{"compound": "NaInSe2 (sodium indium selenide)", "space_group": "R-3m, rhombohedral", "method": "MS2", "theoretical band gap [eV]": 1.42}
{"compound": "Lu2WO6(001) on PbSe(110)", "method": "r2SCAN+rVV10", "work of separation [J m-2]": 0.68, "interface dipole potential [eV]": -0.21}
{"compound": "PbB4O7", "space_group": "Pmn2_1, orthorhombic", "system": "lead self-interstitial, optimal growth conditions for forming the defect", "method": "r2SCAN with HSE06 band edges", "remark": "further charges may be stable", "formation energy in the +4 charge state with the Fermi level at the valence band maximum [eV]": -0.04, "formation energy in the +3 charge state with the Fermi level at the valence band maximum [eV]": 0.98}
{"compound": "kyawthuite (BiSbO4)", "measured": "b = 4.878 Å (single crystal, single-crystal XRD, on the paper's own axes)", "method": "revTPSS", "unit cell dimension a [Å]": 12.034, "length of lattice vector b [Å]": 4.943, "c lattice constant [Å]": 5.492, "β [degrees]": 106.06}
{"compound": "Tl4Nd3BiS8", "space_group": "R-3m", "method": "r2SCAN+rVV10", "VB1–VB2 splitting [eV]": 0.61}
{"compound": "6H-perovskite Ba3BiIr2O9", "method": "DFT-r2SCAN", "magnitude of e²qQ/h at the Ir site [MHz]": 606, "Ir NQR frequency ν_NQR (highest line) [MHz]": 323}
{"compound": "AlV3O9", "space_group": "C2/c", "system": "Mn on V's site, site 4e at 0 0.49 0.25", "method": "r2SCAN with HSE06 band edges", "remark": "further charges may be stable", "ε(1+/2+) − Ev [eV]": 0.60, "Ec − ε(1+/2+) [eV]": 3.30, "ε(0/1+) − Ev [eV]": 1.34, "donor ionization energy (0/1+) [eV]": 2.56, "acceptor ionization energy (1-/0) [eV]": 2.91, "Ec − ε(1-/0) [eV]": 0.98}
{"compound": "Ti(0001) coating on Nb2C(0001)", "method": "r2SCAN+rVV10", "remark": "this method failed its lab check", "contact angle [degrees]": 0}
{"compound": "TlHgUCl6", "space_group": "P-31c", "method": "r2SCAN+rVV10", "Vzz at the Hg nucleus [×10²¹ V/m²]": 2.48, "η of the EFG at Hg": 0.01, "magnitude of e²qQ/h at the Hg site [MHz]": 23.2, "Hg NQR frequency ν_NQR (highest line) [MHz]": 11.6}
{"compound": "Cs2IrH4F10", "space_group": "P21/c", "method": "DFT-r2SCAN", "Vzz at the Ir nucleus [×10²¹ V/m²]": -40.5, "η of the EFG at Ir": 0.27}
{"compound": "ZrTiCo2Ir2Zn2", "space_group": "P-4m2, tetragonal", "method": "DFT-r2SCAN", "Vzz at the Ir nucleus [×10²¹ V/m²]": 3.36, "η of the EFG at Ir": 0.68, "magnitude of e²qQ/h at the Ir site [MHz]": 66.3, "Ir NQR frequency ν_NQR (highest line) [MHz]": 35.6}
{"compound": "wurtz-kesterite Li2ZnSnS4", "method": "DFT-r2SCAN", "polaron effective mass mp* (holes) [m_e]": 1.8}
{"compound": "CrON", "space_group": "C2/m, monoclinic", "method": "r2SCAN shifted to the HSE06 gap", "theoretical blueshift of the absorption onset from the bandgap [eV]": 0.13, "photon energy hν at the 10 per micron onset of direct absorption [eV]": 1.81, "α_direct at λ = 589 nm [per μm]": 17, "ideal solar conversion efficiency of a 0.5 micron thick PV cell without phonon-assisted absorption [%]": 29.2}
{"compound": "Fe3Pt2", "space_group": "Fdd2", "method": "r2SCAN + spin-orbit coupling", "orbital moment μL of Pt for spins parallel to the a axis [μ_B]": 0.106, "μ_orb of Pt (spins ∥ b) [μ_B]": 0.099}
{"compound": "Ca2CoHfO6 (calcium cobalt hafnium oxide)", "space_group": "P2_1/c, monoclinic", "method": "r2SCAN+U", "remark": "Some of its fitted couplings may be false, so none of these values can be relied on", "AFM–PM transition temperature TN [K]": 5.0, "magnetic ordering temperature in the mean-field approximation [K]": 7.0}
{"compound": "SrCo3Pd4O12", "space_group": "Im-3", "method": "r2SCAN+U", "energy above the ground-state hull [meV per atom]": 77}